{"formula": "LaZnSbO", "sg": "P4/nmm", "xc": "hybrid DFT (HSE06)", "formation energy [eV/atom]": -1.88}
{"formula": "CsBF₄", "sg": "Pnma, #62", "xc": "DFT (r2SCAN)", "mean energy of the filled cesium p states [eV]": -3.41, "width of the gap just above the cesium p band [eV]": 1.15}
{"formula": "Pd₂RhSe₆", "sg": "R-3, #148", "xc": "DFT (r2SCAN)", "mass per unit volume [g/cm^3]": 7.15, "cohesive energy of the solid [eV/atom]": 3.58, "Fermi-level density of states [per eV per atom]": 0.25}
{"formula": "tapiolite-(Mn) (MnTa₂O₆)", "observed": "MnTa2O6 (Pbcn): volume 11.71 Å³/atom (diffraction)", "xc": "PBE+U", "cell volume per atom [Å³ per atom]": 12.2}